First-principles data

HSE06@PBE run on Bi3SbTe6 (No. 8), freestanding sheet, 2L (remark: doubtful) finished: ionization energy = 5.15 eV
PBEsol run on lanthanum copper oxyselenide (LaCuOSe) (No. 129), (100) surface plane, 8.0-Å-thick slab finished: ionization energy = 3.66 eV
PBEsol run on hexagonal diamond elemental tin (0001) surface, H-capped slab of thickness 7.6 Å finished: ionization energy = 4.58 eV
HSE06@PBE run on YLuO3 (P3m1), (11-20) surface, 7.2 Å film finished: ionization energy = 5.80 eV
LDA run on rhombohedral elemental bismuth (11-20) surface (No. 166), 6.9-Å-thick slab finished: ionization energy = 4.50 eV
LDA run on tetragonal tin(II) oxide, freestanding sheet, 3L finished: ionization energy = 4.33 eV; vs expt.: SnO (P4/nmm): ionisation energy 4.65 eV (film, p-type, measured in air, photoelectron spectroscopy in air)
PBEsol run on AlBNP (010) surface (No. 8), 7.7-Å-thick slab finished: ionization energy = 4.53 eV
PBE+D3(BJ) run on MoSeTe (No. 156), freestanding sheet, 2L (remark: doubtful) finished: ionization energy = 5.45 eV
PBE0@PBE run on Na4ZrCO6 (C2), (100) surface, 9.3 Å film finished: ionization energy = 6.01 eV
PBE run on Sb4S3SeTe2, freestanding sheet (remark: doubtful) finished: ionization energy = 5.14 eV
LDA run on cadmium mercury chloride (Cd2HgCl6) (No. 12), freestanding sheet, 1-layer slab finished: ionization energy = 7.75 eV
HSE06+D3(BJ) run on ordered Sc0.6Al0.4N (100) surface (No. 12), 13.9-Å-thick slab finished: ionization energy = 5.03 eV
r2SCAN run on orthorhombic KCNS (010) surface, 13.1-Å-thick slab finished: ionization energy = 6.20 eV
HSE06@PBE run on boron nitride (BN) (No. 187), freestanding sheet, 2L (remark: doubtful) finished: ionization energy = 6.68 eV
HSE06 run on In2AlSb3 (I-4m2), (100) surface, 6.8 Å film finished: ionization energy = 5.06 eV
PBEsol run on ordered Ge0.25Si0.75 (11-20) surface (No. 156), H-capped slab of thickness 3.8 Å finished: ionization energy = 5.58 eV
PBE+U run on titanium(IV) oxide(B) (No. 12), (001) surface plane, 12.5-Å-thick slab finished: ionization energy = 6.82 eV; vs expt.: TiO2 (P42/mnm): ionisation energy 7.36 eV (single crystal, (001) face, photoelectron spectroscopy)
optB88-vdW run on Cd4ZnS2Se3 (Imm2), (100) surface, 6.2 Å film finished: ionization energy = 5.83 eV
HSE06@PBE run on alpha-quartz silicon(IV) oxide (0001) surface (No. 154), 5.4-Å-thick slab finished: ionization energy = 9.61 eV; vs expt.: SiO2 (amorphous): ionisation energy 9.4 eV
HSE06@PBE run on GaSe (P-6m2), sheet, 4 layers finished: ionization energy = 5.54 eV; vs expt.: GaSe (P-6m2): ionisation energy 5.4 eV (ultraviolet photoemission in ultrahigh vacuum)
LDA run on GeSb2Te4, sheet (remark: doubtful) finished: ionization energy = 4.79 eV
SCAN run on calcium magnesium hydride (CaMgH4) (No. 11), (100) surface plane, 5.8-Å-thick slab finished: ionization energy = 6.00 eV
PBE+D3(BJ) run on cubic CsO4Cl (110) surface (No. 216), 11.4-Å-thick slab (remark: doubtful: the cells may differ in a second way, such as a distortion that only some of them made, so their differences needn't come from the stated change) finished: ionization energy = 6.65 eV
PBEsol run on ferroelectric LiNbO3 (R3c), (11-20) surface, 7.7 Å film finished: ionization energy = 7.19 eV
PBEsol run on magnesium mercury zinc telluride (MgHgZnTe3) (No. 44), (100) surface plane, 6.7-Å-thick slab finished: ionization energy = 5.15 eV
LDA run on Ge5Si (100) surface (No. 44), H-capped slab of thickness 8.0 Å finished: ionization energy = 4.14 eV
HSE06@PBE run on WS2, sheet finished: ionization energy = 5.88 eV
r2SCAN run on zirconium tin sulfide (ZrSn2S6), P on the S site (next to 1 Sn and 2 Zr) in a sheet, with 8.33% phosphorus finished: ionization energy = 6.44 eV
HSE06@PBE run on indium gallium aluminum arsenide (InGaAlAs3) (No. 8), (010) surface plane, 4.2-Å-thick slab finished: ionization energy = 5.72 eV
PBE+D3(BJ) run on tantalum rhenium sulfide (TaReS4) (No. 6), freestanding sheet, 2L (remark: doubtful) finished: ionization energy = 5.32 eV
PBE run on Ga3Al2P4As (010) surface (No. 8), 7.8-Å-thick slab finished: ionization energy = 5.34 eV
PBEsol run on LaYO3 (P-3m1), (11-20) surface, 3.8 Å film finished: ionization energy = 4.39 eV